{"compound": "SrW2O6", "space_group": "C2/m, #12", "system": "(001) plane strained biaxially by -0.5%", "method": "DFT-PBEsol", "average volume per atom [Å3/atom]": 13.8}
{"compound": "Ba3Lu2O7", "space_group": "I4/mmm", "system": "at 3 GPa", "method": "DFT-HSE06", "average volume per atom [Å3/atom]": 16.4}
{"compound": "Sc2InY2N5", "space_group": "I4mm, #107", "method": "DFT-HSE06", "average volume per atom [Å3/atom]": 12.9}
{"compound": "LiTiRhPb", "space_group": "F-43m", "method": "PET-OMAD-S (machine-learned potential)", "average volume per atom [Å3/atom]": 15.8}
{"compound": "SrCaAuP", "space_group": "F-43m, #216", "method": "DFT (LDA)", "average volume per atom [Å3/atom]": 22.7}
{"compound": "Hf3TiSe5Te3", "space_group": "P3m1, #156", "method": "r2SCAN+rVV10", "average volume per atom [Å3/atom]": 26.4}
{"compound": "rutile GeO2", "space_group": "P42/mnm", "system": "-0.8% uniaxial strain along [001]", "method": "DFT-PBEsol", "average volume per atom [Å3/atom]": 9.4, "observed": "unstrained GeO2 (P42/mnm): volume = 9.20 Å³/atom (diffraction)"}
{"compound": "Ga2PAs", "space_group": "P3m1, #156", "system": "(0001) plane strained biaxially by -1%", "method": "SevenNet-0 (machine-learned potential)", "average volume per atom [Å3/atom]": 21.9}